First-principles data

TiNbB4 (Pmmm)
functional: LDA
bulk modulus: 299 GPa

WPt₂ (P6₃/mmc)
functional: r2SCAN
density: 20.55 g/cm³
cohesive energy: 6.60 eV/atom
states at Fermi level: 1.111 per eV per atom

Rb3PbLa4Ta5O21 (P21/m)
functional: r2SCAN
shear modulus: 23 GPa
Young's modulus: 59 GPa

Ca7Mn8Si17O48 (P1), neutral Si vacancy
functional: r²SCAN+U
change of the net moment by a vacancy: 0.29 μB

FeGaO₃ (R3̄)
functional: HSE06
net moment: 0.00 μB per atom
experiment: FeGaO3 (orthorhombic Pc2_1n, Pna21): saturation moment per atom = 0.09 μB (ceramic, 5 K, vibrating sample magnetometry)

Y₈HfN₈F₂ (R3m)
functional: r²SCAN+rVV10
energy of formation: -2.34 eV per atom

Cu₂GaAlSe₂S₂ (C2)
functional: r2SCAN
bulk modulus: 78 GPa

Li₃La(CN₂)₃ (R3c)
functional: r2SCAN
calculated band gap: 4.00 eV

Sr₅Co₁₆Si₈ (Cmmm)
functional: r2SCAN
net moment: 0.64 μB per atom

tetragonal W₅Si₃
functional: r2SCAN
bulk modulus: 288 GPa

YO(011̄2) slab (R3̄m)
functional: r²SCAN+rVV10
work function: 2.79 eV

ThCu₂Zn₂ (I4/mmm)
functional: r2SCAN
net moment: 0.00 μB per atom

TaNbSnC (P3̄m1), no spin
functional: r2SCAN
energy of formation: -0.41 eV per atom

Mg₁₄Zn₁₅Al₂Si₂₉P₆₀ (I4̄)
functional: LAK
volume: 20.2 Å³ per atom

Cd₁₄TiTe₁₆ (P4̄2₁m), Agᵢ
functional: r²SCAN+rVV10
binding energy of one added Ag atom: -0.08 eV
volume that one added Ag atom takes up: 21.2 Å³
change of the cell's net moment with one Ag atom added: 1 μB

AsPSe3 (P21/c)
functional: r²SCAN+rVV10
energy of formation: -0.10 eV per atom

Rb2Mg2SbAs (P4mm), gap: HSE06, wavelength: 589, thickness: 500
functional: r2SCAN
calculated Kane energy of the transition across the least direct gap: 4.30 eV

Ba3SrGe2 (P21/m)
functional: r2SCAN
bulk modulus: 26 GPa

Ca₂MoO₄ (Pbam)
functional: HSE06
calculated band gap: 1.87 eV

LiCa₃GaAs₂S₂ (P2/m)
functional: r2SCAN
energy of formation: -1.61 eV per atom

Ag11ScRuO4(PO4)3 (P1)
functional: HSE06
calculated least direct gap: 1.96 eV

Na₄Li₃Ag₂Mg₃Te₈(1 0 1̄) slab (P1)
functional: r2SCAN
surface energy: 0.30 J/m²

L12 TiNi₃ (Pm3̄m)
functional: r2SCAN
bulk modulus: 213 GPa

KBa7Sr7Gd(O2)16 (P1)
functional: r2SCAN
bulk modulus: 75 GPa